Bi$_2$Te$_2$S in R-3m, biaxially strained by +3.6% in the (0001) plane, cell otherwise fixed
functional: PET-OMAD-S+D3(BJ) (machine-learned potential)
remark: without LO-TO splitting
highest Γ-point phonon frequency: 190 1/cm

niobium phosphide (NbP) in I4$_1$md, uniaxial strain ∥ [110]: -3%, transverse dimensions constant
functional: GGA-PBEsol
remark: without LO-TO splitting
highest Γ-point phonon frequency: 415 1/cm
expt.: unstrained NbP (non-centrosymmetric body-centred tetragonal (NbAs type), I41md): highest zone-centre phonon 389.2 cm⁻¹ (single crystal, 300 K, polarized micro-Raman)

wurtzite cadmium sulfide in P6$_3$mc, (10-10)-plane biaxial strain: +2%
functional: Stillinger-Weber (force field)
remark: without LO-TO splitting
highest Γ-point phonon frequency: 375 1/cm
expt.: CdS (F-43m): highest zone-centre phonon 246 cm⁻¹ (film, 4.1 nm, 100 K, in situ resonant Raman)

fluorite hafnium dihydride
functional: GGA-PBE
remark: doubtful; without LO-TO splitting
highest Γ-point phonon frequency: 1240 1/cm

RbO$_4$Cl in F-43m, fixed CsO$_4$Cl cell
functional: GGA-PBE
remark: without LO-TO splitting
highest Γ-point phonon frequency: 1008 1/cm

NiCo$_2$Fe in Cmmm
functional: MACE-MPA-0 (machine-learned potential)
remark: without LO-TO splitting
highest Γ-point phonon frequency: 248 1/cm

Mg$_4$CdSSe$_4$ in Imm2
functional: PET-MAD-S 1.6 (machine-learned potential)
remark: without LO-TO splitting
highest Γ-point phonon frequency: 356 1/cm

boron antimonide (BSb), atomically thin sheet
functional: r²SCAN
remark: without LO-TO splitting
highest Γ-point phonon frequency: 724 1/cm